DFT results

Crystal & Space group & System & Theory & Remark & Result & measured \\
\hline
monoclinic Cs$_3$Au$_3$Ga & C2/m, monoclinic & - & DFT (r2SCAN) & - & ρ × λ (worst axis) 127 ×10⁻¹⁶ Ω m² & - \\
cubic YbTi$_2$Al$_{20}$ & Fd-3m, cubic & - & DFT (r2SCAN) & - & imaginary part of the interband dielectric function at 3 eV 17; imaginary part of the interband dielectric function at 5 eV 7.2 & - \\
orthorhombic MgCuAs$_2$ & Fmmm, orthorhombic & - & DFT (r2SCAN) & - & imaginary part of the interband dielectric function at 3 eV 11; imaginary part of the interband dielectric function at 5 eV 9.6 & - \\
orthorhombic AgScSnS$_3$ & Pnma, orthorhombic & - & DFT (r2SCAN) & - & E above hull 71 meV per atom; E$_{coh}$ 4.22 eV atom⁻¹; theoretical density 4.51 g cm⁻³; DFT+SOC formation energy -1.047 eV atom⁻¹ & - \\
Ba3Sc2TeO9 & P63mc & - & DFT (r2SCAN) & - & average Bader charge of Ba 1.60 e; average Bader charge of Sc 2.05 e; average Bader charge of Te 3.37 e; average Bader charge of O -1.37 e & - \\
Mg5CrS6 & C2/m & - & r2SCAN shifted to the HSE06 gap & - & 589 nm refractive index along an indicatrix axis inclined at 16° to a 2.30; refractive index (589 nm, 35° from c) 2.34; index of refraction for b-polarized light (589 nm) 2.35 & - \\
tetragonal Zr$_3$Au$_5$ & P4/mmm, tetragonal & - & DFT (r2SCAN) & - & plasma frequency 2.48 eV; Fermi-surface rms average of v$_F$ 3.13 ×10⁵ m/s; product of electrical resistivity ρ and carrier mean free path λ 27.0 ×10⁻¹⁶ Ω m²; min. plasma freq. 1.97 eV; Drude plasma energy (maximum over directions) 2.70 eV; resistivity–mean free path product along the best axis 23.2 ×10⁻¹⁶ Ω m² & - \\
triclinic NbS$_2$Br$_2$ & P-1, triclinic & - & r2SCAN+rVV10 & - & electron effective mass 1.50 m0 & - \\
tetragonal Ca$_2$AlO$_3$F & P4/nmm, tetragonal & - & r2SCAN+SOC & - & magnitude of the valence-band spin splitting 0.00 meV; linear spin-splitting coefficient for holes 0.00 eV Å; CB spin splitting 0.00 meV; linear spin-splitting coefficient of the conduction band 0.00 eV Å & - \\
CuZn3 & Pmmn & - & DFT (r2SCAN) & - & Re(ε) at 633 nm 6.9; imaginary permittivity ε″ at 633 nm 14 & - \\
orthorhombic CaYPtAu & Amm2, orthorhombic & - & DFT (r2SCAN) & - & heat of formation -1.0 eV atom⁻¹ & - \\
3R-MoSeS & - & - & hybrid DFT (HSE06) & - & calculated E$_g$ (direct) 2.02 eV; calculated electronic band gap E$_g$ with SOC included 1.35 eV & MoSeS (P3m1): band gap = 1.96 eV (film, 1 layer, 13 K, scanning tunnelling spectroscopy) \\
tetragonal Cu$_2$AgAu$_3$ & P4/mmm, tetragonal & - & DFT (r2SCAN) & - & plasma frequency 8.36 eV; Fermi-surface rms average of v$_F$ 12.3 ×10⁵ m/s; product of electrical resistivity ρ and carrier mean free path λ 8.80 ×10⁻¹⁶ Ω m²; min. plasma freq. 7.87 eV; Drude plasma energy (maximum over directions) 8.59 eV; resistivity–mean free path product along the best axis 8.11 ×10⁻¹⁶ Ω m² & - \\
monoclinic Ag$_2$TeSe$_2$S & Cc, monoclinic & - & r2SCAN+rVV10 & - & electron eff. mass (15° off the (100) normal) 0.28 m0; m$_e$* along b 0.38 m0; electron effective mass at 15° from the c axis 1.1 m0 & - \\
cubic Y$_{12}$MgCu$_6$ & Im-3, cubic & - & DFT (r2SCAN) & - & average Bader volume per Y atom 22.0 Å^3; average Bader volume per Mg atom 42.2 Å^3; average Bader volume per Cu atom 28.3 Å^3 & - \\
D0c Pt$_3$Al & - & - & DFT (r2SCAN) & - & shear modulus 75.3 GPa; Young modulus 205 GPa; Poisson's ratio ν 0.36; theoretical density 17.2 g cm⁻³; bulk modulus B 240 GPa; universal anisotropy 0.80 & Pt3Al (phase not stated): density = 17.453 g/cm³ (X-ray) \\
orthorhombic TaRhB$_3$ & Cmcm, orthorhombic & - & DFT (r2SCAN) & - & volume 9 Å³/atom & - \\
tetragonal Mo$_2$Ru$_5$AlB$_2$ & P4/mbm, tetragonal & - & DFT (r2SCAN) & - & heat of formation -0.4 eV atom⁻¹ & - \\
orthorhombic Sr$_2$PdCuAl$_4$ & Amm2, orthorhombic & - & DFT (r2SCAN) & - & unscreened free-carrier plasma energy ħω_p 4.24 eV; lowest of the three principal unscreened plasma energies 3.62 eV; lowest plasmon energy 12.35 eV; plasmonic quality factor −ε$_1$/ε$_2$ at 633 nm 0.27; absorptance averaged over the solar spectrum in the opaque limit 41 %; VLT (10 nm film) 38 % & - \\
K8O3I2 & C2/m & - & r2SCAN+rVV10 & - & average Bader charge of K 0.78 e; average Bader charge of O -1.51 e; average Bader charge of I -0.85 e & - \\
monoclinic KHg$_5$Br$_{11}$ & C2/m, monoclinic & - & r2SCAN+rVV10 & - & minimum Hg–Br interatomic distance 2.46 Å; minimum K–Br interatomic distance 3.37 Å & - \\
trigonal HoYCBr$_2$ & P3m1, trigonal & - & hybrid DFT (HSE06) & 4f levels left out & calculated E$_g$ (direct) 1.62 eV & - \\
orthorhombic Ca$_2$Zn$_5$Al$_3$ & Ibam, orthorhombic & - & DFT (r2SCAN) & - & density of states at the Fermi energy 0.36 per eV per atom & - \\
tetragonal Pd$_2$CuGa & P4/mmm, tetragonal & - & DFT (r2SCAN) & - & imaginary part of the interband dielectric function at 3 eV 12; imaginary part of the interband dielectric function at 5 eV 6.3 & - \\
tetragonal LaY$_2$Ni$_2$B$_2$N$_3$ & I4/mmm, tetragonal & - & DFT (r2SCAN) & - & elastic constant C$_{11}$ 279 GPa; elastic constant C$_{12}$ 143 GPa; elastic constant C$_{13}$ 93.4 GPa; elastic constant C$_{33}$ 309 GPa; elastic constant C$_{44}$ 86.7 GPa; elastic constant C$_{66}$ 125 GPa & - \\
C10H8N4O2 & P-1 & - & r2SCAN+rVV10 & - & effective mass of holes at 23° to the ac-plane normal 4.9 m0; m*$_h$ (19° off [01−1]) 12 m0; hole effective mass at 8 degrees from the direction perpendicular to the bc plane 30 m0 & - \\
Rb3TiCl6 & P-1 & - & r2SCAN+U+rVV10 & - & E above hull 12 meV per atom; theoretical density 2.79 g cm⁻³ & - \\
tetragonal CdSb$_2$ & P4$_3$2$_1$2, tetragonal & - & r2SCAN+rVV10 & - & electron effective mass 0.13 m0 & - \\
monoclinic Mg$_2$Cu$_2$Al$_3$ & C2/m, monoclinic & - & DFT (r2SCAN) & - & elastic constant C$_{11}$ 147 GPa; elastic constant C$_{12}$ 29.9 GPa; elastic constant C$_{13}$ 44.2 GPa; elastic constant C$_{22}$ 174 GPa; elastic constant C$_{23}$ 66.7 GPa; elastic constant C$_{33}$ 171 GPa & - \\
MgCuSn & P-62m & 119Sn Mössbauer spectrum & DFT (r2SCAN) & - & Sn isomer shift δ (vs. CaSnO$_3$ or SnO$_2$) 2.01 mm/s; quadrupolar splitting for Sn 1.14 mm/s; EFG V$_{zz}$ (Sn) -12.2 ×10²¹ V/m²; Sn quadrupolar asymmetry parameter η$_Q$ 0.92 & - \\
triclinic C$_{16}$H$_{14}$O$_5$ & P-1, triclinic & - & r2SCAN+rVV10 shifted to the HSE06 gap & - & refractive index (589 nm, 34° from c) 1.53; 589 nm refractive index along an indicatrix axis inclined at 49° to a 2.16; RI at 589 nm (vibration direction 42° from b) 3.03 & - \\
orthorhombic Sr$_5$Ge$_2$P$_6$ & Pbam, orthorhombic & - & r2SCAN+rVV10 & - & Ge 4s PDOS per atom integrated over occupied states 1.3; occupied Ge 4s band center relative to the Fermi level -9.51 eV; Ge 4p PDOS per atom integrated over occupied states 2.5; P 3p PDOS per atom integrated over occupied states 4.4; occupied P 3p band center relative to the Fermi level -2.00 eV & - \\